Calculated properties

Formula; Space group; Functional; Result; experimental value
D022 VNi3; -; vdW-DF-cx; energy of formation -0.27 eV/atom; -
NiCr2O4; Fd-3m, #227; PBE+U; volume 10.7 Å³/atom; volume = 10.24 Å³/atom (302 K, diffraction)
SbO2; Pna21; PBE+D3; "lattice constant a 5.498 Å; lattice constant b 4.856 Å; lattice constant c 11.856 Å"; a = 5.444, b = 4.809, c = 11.769 Å (cervantite (orthorhombic), 300 K, powder XRD full-profile refinement, on the paper's own axes)
β-LiGaO2; -; RPBE; volume 11.6 Å³/atom; volume = 10.75 Å³/atom (diffraction)